Calculated properties

r2SCAN predicts that manganese monoselenide (P-3m1) ((0001)-plane biaxial strain: +2%) has a calculated minimum vertical band gap of 1.836 eV. Experiment gives MnSe (F-43m) a band gap of 3.4 eV (film).
PBEsol predicts that In2BP2As (Cm) (remark: without LO-TO splitting) has an ω_max(Γ) of 674 cm-1.
PBEsol predicts that Fe3Pt2Pd (P4/mmm) (spins 120° spiral) has a density of states N(E) averaged over approximately EF ± 0.4 eV of 1.380 states/eV per atom, a highest spin magnetic moment among all atomic sites of 2.783 μ_B and an energy difference E − E(ferromagnetic start) of 186.6 meV per Fe atom.
MS-PBEl predicts that SnNi4Nd (Cmmm) (remark: doubtful: it includes the strain energy of another functional's geometry) has a formation enthalpy of -0.36 eV atom⁻¹.
HSE06 gives Ba2Ca2SbBiSe (I4mm) a calculated minimum vertical band gap of 1.070 eV.
r2SCAN+rVV10 predicts that WFeS2Se2 (C2/m) (with the lattice vectors of SnWS2Se2) has a net magnetic moment μ of 0.61 μ_B/atom.
MACE-MPA-0 (machine-learned potential) gives ZrHfGeO6 (P3m1) (remark: without LO-TO splitting) an ω_max(Γ) of 584 cm-1.
vdW-DF predicts that C7H5IO2 (P21) has an electron effective mass m* of 4.41 m_e.
PET-OMat-S (machine-learned potential) predicts that InAlGa6As7Sb (Cm) (-0.5% uniaxial strain parallel to [001]) has a volume of 25.1 Å^3/atom.
r2SCAN gives Au5CaSi2 (Immm) a formation enthalpy of -0.33 eV atom⁻¹.
PBEsol predicts that RhNiF6 (P312) has a net magnetic moment μ of 0.36 μ_B/atom.
r2SCAN+rVV10 predicts that TiPt4SSe9 (P3m1) has a C44 of 18.76 GPa and a Poisson's ratio (Voigt–Reuss–Hill average) of 0.241.